Calculated properties

Q: What does SCAN give for a (10-10)-oriented 4H-zinc monosulfide surface (16.7 Å film)?
A: The valence band maximum below the vacuum level is 6.1 eV.
In experiments on ZnS (phase not stated), the ionisation energy is 7.5 eV (photothreshold).

Task: estimate the WC result for a neutral Cu interstitial in rhombohedral lanthanum oxide fluoride (R-3m) (24-atom cell).
Answer: net μ_spin per cell 1 μ_B and largest on-site spin moment 0.339 μ_B

Task: estimate the r2SCAN meta-GGA result for NiTiSi2 (P4/mmm).
Answer: D(E) averaged from about 0.4 eV below to about 0.4 eV above E_F 0.458 states/eV per atom

Q: What does PBE+D3(BJ) give for CaCl2 (P-3m1)?
A: The V/N is 28 Å3/atom.
In experiments on CaCl2 (Pnnm), the volume is 28.09 Å³/atom (diffraction).

Q: What does DFT (PBE) give for the (110) surface of Sc2PtLi (Fm-3m) (9.3 Å film)?
A: The workfunction is 3.7 eV.

Task: estimate the PET-OMat-S (machine-learned potential) result for a (001)-oriented orthorhombic platinum monosilicide surface (Pnma) (11.8 Å film).
Answer: E_surf 1.4 J/m2

Q: What does DFT (PBE) give for a (10-10)-oriented AuPt surface (R-3m) (6.5 Å film) (remark: doubtful: it includes the strain energy of another functional's geometry)?
A: The E_surf is 1.2 J/m2.

Q: What does DFT-LDA give for Ti3GeO8 (P3m1)?
A: The V/N is 23 Å3/atom.

Task: estimate the PBE0@PBE result for Rb4PtPdC4 (P-3m1).
Answer: theoretical minimum direct band gap 3.035 eV

Q: What does DFT (PBEsol) give for a slab cut parallel to the (010) plane of GaLi2 (about 9 Å thick)?
A: The workfunction is 3.6 eV.

Task: estimate the vdW-DF-cx result for the (001) surface of MgO (Fm-3m) (6.3 Å film).
Answer: electron affinity (EA) 1.4 eV
Experiment gives MgO (Fm-3m) an electron affinity of 1 eV.

Task: estimate the DFT (PBE) result for Pb2SeS (P4/mmm).
Answer: Hill-averaged shear modulus G_H 27.89 GPa, Hill-averaged Young's modulus 70.38 GPa, mixing enthalpy with respect to Fm-3m PbSe and Fm-3m PbS 12.82 meV atom⁻¹, Poisson's ratio (Hill) 0.262, isotropic aggregate V_P 3.370 km/s and polycrystalline transverse sound velocity 1.915 km/s

Q: What does r2SCAN meta-GGA give for ordered Al1.5Ga0.5O3 (R3)?
A: The theoretical width of the largest electronic gap close to E_F is 5.669 eV and the theoretical E_LUMO − E_HOMO is 5.669 eV.
Experimentally, Al1.5Ga0.5O3 (alloy, R-3c) has a band gap of 7.88 eV (film, XPS energy-loss onset).

Task: estimate the r2SCAN+rVV10 result for a 2D slab of MoSSe (P63mc) (1 layer).
Answer: electron band mass 0.53 m0

Task: estimate the DFT (PBEsol) result for a Co substitutional on Cu in CuAu3 (P4/mmm) (1 in 8).
Answer: D(E) averaged from about 0.4 eV below to about 0.4 eV above E_F 0.390 states/eV per atom, spin polarization ratio near the Fermi energy -26.52 %, net μ_spin per cell 1.707 μ_B and largest on-site spin moment 1.704 μ_B

Task: estimate the DFT (PBEsol) result for SnGe (F-43m).
Answer: V/N 29 Å3/atom

Task: estimate the HSE06@PBE result for alpha-cristobalite silicon(IV) oxide (P41212).
Answer: theoretical bandgap 7.6 eV
When SiO2 (quartz, P3121) is measured, the band gap is 9.0 eV (approximate).

Task: estimate the DFT (PBE) result for FeSi-type ruthenium monosilicide (P213).
Answer: ΔE_f -0.6 eV per atom
Experimentally, RuSi (phase not stated) has a formation enthalpy of -67 kJ/mol (298 K).

Q: What does revPBE give for a (110)-oriented vanadium metal surface (Im-3m) (12.6 Å film)?
A: The D(E) averaged from about 0.2 eV below to about 0.2 eV above E_F is 1.619 states/eV per atom.

Q: What does PET-OMAD-S (machine-learned potential) give for CaZn2As2 (P-3m1)?
A: The V/N is 20 Å3/atom.
Measurements on it find a volume of 21.03 Å³/atom (diffraction).

Task: estimate the SevenNet-l3i5 (machine-learned potential) result for TiW2TaSi4 (Pmm2).
Answer: Hill-averaged shear modulus G_H 53.15 GPa, Hill-averaged Young's modulus 143.6 GPa and Poisson's ratio (Hill) 0.350

Task: estimate the DFT (PBE) result for a (100)-oriented zirconium(IV) oxide surface (P42/nmc) (21.7 Å film).
Answer: ⟨d_NN⟩ 2.055 angstrom, film thickness t from the outermost nuclear positions 20.69 angstrom and shortest interatomic distance d_min 2.012 angstrom

Q: What does PET-MAD-S 1.6 (machine-learned potential) give for Zn2HgSeTe2 (Imm2)?
A: The incompressibility is 47 GPa.

Task: estimate the DFT (PBEsol) result for a (110)-oriented ordered Ta0.5Nb0.5Se4 surface (P422) (8.3 Å film).
Answer: workfunction 4.0 eV